First-principles data

crystal; space group; case; functional; remark; result; expt.
Ti2CoNiSi2; Amm2; -; PBEsol; -; maximum first-shell Co–neighbour separation r_max 2.904 Å; -
Co3Ge2; P-6m2; [0001] axis strained by +1.5%, remaining dimensions unchanged; optB88-vdW; -; "near-Fermi-level density of states (DOS, window half-width ≈ 0.2 eV) 0.925 states/eV per atom; degree of spin polarisation around E_F -29.43 %; largest local magnetic moment (spin contribution) 0.748 μB"; -
La2NiSiS6; P4/mmm; at a pressure of 5 GPa; PBEsol; -; volume 17.7 Å³ per atom; -
WTi3Si4; Pm; -; rVV10; -; ΔE_f -0.46 eV/atom; -
KTiPCl; R3m; ε_[0001] = -4.5%, uniaxial; PBE; -; "near-Fermi-level density of states (DOS, window half-width ≈ 0.2 eV) 0.488 states/eV per atom; avg. Fermi velocity v_F 0.911 10⁵ m/s; degree of spin polarisation around E_F 96.14 %; largest local magnetic moment (spin contribution) 0.687 μB"; -
CoP; P-6m2; -; r²SCAN; -; volume 11.7 Å³ per atom; CoP (Pnma): volume 11.66 Å³/atom (diffraction)
WMoGe2Si2; Amm2; -; PBEsol; -; near-Fermi-level density of states (DOS, window half-width ≈ 0.2 eV) 0.157 states/eV per atom; -
MgLa2Ni2; P4/mbm; -1% equibiaxial strain in (001); PET-OMAD-S (machine-learned potential); -; volume 21.3 Å³ per atom; -
Hf2SnGeO8; Immm; at 10 GPa; r²SCAN; -; volume 11.2 Å³ per atom; -
BaCaGa4O8; Imm2; +2% equibiaxial strain in (001); PBE+D3; -; calculated E_gap 3.12 eV; -
TaNbC2; P-6m2; biaxially strained by -2.4% in the (0001) plane, cell otherwise fixed; PET-OMat-S (machine-learned potential); -; "strain energy per atom 27.86 meV/atom; mean in-plane stress σ_∥ (positive = tensile) -16.75 GPa"; -
SrSeS; Cc; with the lattice vectors of BaSeS; MACE-MPA-0 (machine-learned potential); without LO-TO splitting; ω_max(Γ) 301 cm-1; -
CdFe2SiO6; P-3m1; -; PBEsol; -; volume 10.6 Å³ per atom; -
WReS4; -; isolated sheet; PBEsol; -; near-Fermi-level density of states (DOS, window half-width ≈ 0.2 eV) 0.524 states/eV per atom; -
hexagonal close-packed Al; -; -; LDA; without LO-TO splitting; ω_max(Γ) 313 cm-1; -
ScCuSTe; Pmm2; -1% uniaxial strain along [001]; r²SCAN; -; lowest optical phonon frequency at Γ (imaginary shown as negative) 71.86 cm-1; -